vdW-DF-C09 gives YNiAgZn [R3m] an electronic density of states near the Fermi level (within about 0.2 eV) of 0.576 states/eV per atom and a mean Fermi speed of 5.126 10⁵ m/s.
DFT-PBEsol gives Li2PbGeS4 [I-42m] (-2.4% uniaxial strain along [001]) a min. optical phonon freq. at Γ (imag. as negative) of 46.04 1/cm, a direction-averaged optical dielectric constant of 7.938, a mean long-wavelength refractive index of 2.817 and a linear birefringence (e-ray index minus o-ray index) of 0.082.
mBEEF gives chalcopyrite beryllium silicon nitride [I-42d] (+2% (110) biaxial strain, out-of-plane dimension fixed) a ΔE vs. the undeformed cell of 11.73 meV atom⁻¹ and a ⟨σ_∥⟩ (tension positive) of 11.68 GPa.
DFT (LDA) gives SrCaAuSb [F-43m] a cell volume per atom of 26.1 A^3/atom.
r²SCAN+D3(BJ) predicts that CaAgSeCl [R-3m] (+3% biaxial strain in the (0001) plane, other dimensions held) has a min. optical phonon freq. at Γ (imag. as negative) of 40.65 1/cm.
DFT-PBEsol predicts that LiLuNiSn [F-43m] has a cell volume per atom of 16.2 A^3/atom.
HISS+SOC predicts that ordered AlP0.6Sb0.4 [R3m] (-1.5% equibiaxial strain in (10-10)) has a cell volume per atom of 23.1 A^3/atom.
r²SCAN+D3(BJ) gives In4TeSe2S [Cm] a cell volume per atom of 30.5 A^3/atom.
MACE-MPA-0 (machine-learned potential) predicts that Sc2As [P4/nmm] has a cell volume per atom of 19.9 A^3/atom.
optB86b-vdW predicts that YPt6B2 [P6/mmm] has a heat of formation of -0.65 eV per atom.
DFT (r2SCAN) predicts that Ta2Ti3Ni [R-3m] has a cell volume per atom of 16.2 A^3/atom.
DFT-PBEsol gives Na2ThAs2 [P-3m1] (+2.4% equibiaxial strain in (11-20)) a ΔE vs. the undeformed cell of 7.592 meV atom⁻¹ and a ⟨σ_∥⟩ (tension positive) of 1.880 GPa.
GW (G0W0@HSE06) predicts that Mg4HfGe3O12 [P-1] has a computed lowest direct band-gap energy E_dir of 6.159 eV.
vdW-DF-cx gives Mo2Ru4CuAl [R-3m] a cell volume per atom of 13.7 A^3/atom.
DFT (r2SCAN) predicts that Ge3Si11 [R3m] has a min. optical phonon freq. at Γ (imag. as negative) of 55.96 1/cm.
DFT (r2SCAN) gives TaNbAs2O10 [Amm2] (remark: doubtful) an electron band mass of 1.97 m₀.
HISS gives WVC2 [Pmm2] a computed E_gap of 0.00 eV.
DFT-PBEsol gives MgCdZnTe3 [Imm2] a polycrystalline transverse sound velocity of 1.730 km s⁻¹ and a θ_D from elastic constants of 182.6 K.
rVV10 gives Bi4Te3S3 [Pmn21] a cell volume per atom of 32.5 A^3/atom.
PBE0 gives Mg2Zn3SSe4 [R3m] a cell volume per atom of 23.7 A^3/atom.
PET-OMat-S (machine-learned potential) gives In4N3P [Pm] (remark: without LO-TO splitting) a top zone-centre optical mode of 509 1/cm.
DFT (r2SCAN) gives ordered Ca2Se0.5S2.5 [Cm] a static ε_r of 22.7.
DFT (r2SCAN) gives NaHS [I4/m] (remark: without LO-TO splitting) a top zone-centre optical mode of 2521 1/cm.
LAK predicts that MoMn2Al [Fm-3m] (remark: doubtful) has a cell volume per atom of 15.3 A^3/atom.
r²SCAN+D3(BJ) gives BaRaCaTeO6 [F-43m] (remark: without LO-TO splitting) a top zone-centre optical mode of 738 1/cm.
r²SCAN+D3(BJ) gives Sn2TiS3Se3 [P3m1] (remark: without LO-TO splitting) a top zone-centre optical mode of 345 1/cm.
GFN1-xTB (tight binding) gives rhombohedral Bi2Te3 [R-3m] (-2.4% uniaxial strain along [1-100]) a min. optical phonon freq. at Γ (imag. as negative) of 44.75 1/cm.
WC gives bismuth oxyselenide [I4/mmm] (+3% equibiaxial strain in (110)) a ΔE vs. the undeformed cell of 15.88 meV atom⁻¹ and a ⟨σ_∥⟩ (tension positive) of 4.474 GPa.
DFT (r2SCAN) predicts that AgGaSO5 [C2/c] has an electron band mass of 0.41 m₀.
vdW-DF3-opt1 predicts that Nb5Ni [Cmmm] (at 20 GPa) has a cell volume per atom of 15.0 A^3/atom. When Nb5Ni (Fd-3m) at ambient pressure is measured, the volume is 16.44 Å³/atom (diffraction).
DFT (LDA) predicts that In3AlAs2Sb2 [Fmm2] has a computed E_gap of 0.00 eV.
SOGGA gives Rh5Cd [P4/mmm] an electronic density of states near the Fermi level (within about 0.4 eV) of 1.219 states/eV per atom.